{"formula": "yttrium oxyborate", "sg": "Cmc21", "xc": "HSE06 hybrid DFT", "calculated smallest direct gap [eV]": 6.14, "calculated band gap including spin-orbit coupling [eV]": 6.09}
{"formula": "CdInSbTe", "sg": "Pmn21", "xc": "r²SCAN+rVV10", "mean atomic volume [Å³/atom]": 34.6}
{"formula": "Ni6Ge2B", "sg": "P-62m", "xc": "r2SCAN meta-GGA", "mean atomic volume [Å³/atom]": 10.6}
{"formula": "BaBeSiO2F4", "sg": "P-1", "xc": "r2SCAN meta-GGA", "density [g cm⁻³]": 3.63, "decomposition energy (negative if stable) [meV/atom]": 40, "E_coh [eV per atom]": 5.78}
{"formula": "Rb2RuBr6", "sg": "Fm-3m", "xc": "r²SCAN+rVV10", "ΔHf [eV per atom]": -1.17}
{"formula": "magnesium silicon phosphide", "sg": "Pna21", "xc": "HSE06 hybrid DFT", "calculated smallest direct gap [eV]": 2.67, "density [g cm⁻³]": 2.27, "decomposition energy (negative if stable) [meV/atom]": -66, "lab value": "MgSiP2 (chalcopyrite, I-42d): band gap 2.03 eV (298 K, pseudodirect, E perpendicular to c, photoconductivity), density 2.29 g/cm³ (from lattice constants)"}
{"formula": "TaS2", "sg": "P63/mmc", "case": "(0001) surface", "xc": "r2SCAN meta-GGA", "vacuum work function [eV]": 6.08, "lab value": "TaS2 (P63/mmc): work function 5.6 eV"}
{"formula": "lead(II) oxide", "sg": "Ibam", "xc": "r²SCAN+rVV10", "net spin moment [Bohr magnetons per atom]": 0.00}